At the HSE06 level, ordered Mg₀.₅Zn₀.₅O(110) [No. 123] (8.5 Å thick film) shows a calculated Eg^dir of 4.286 eV. Measurements on Mg0.5Zn0.5O (alloy, P63mc) find a band gap of 4.5 eV (film). At the PBEsol level, the (11-20) surface of AuAgIn [R3m] (6.2 Å film) (remark: doubtful: the k-mesh, or the interpolation on it, may be too coarse) shows a DOS within ~0.2 eV of EF of 0.388 states/eV per atom.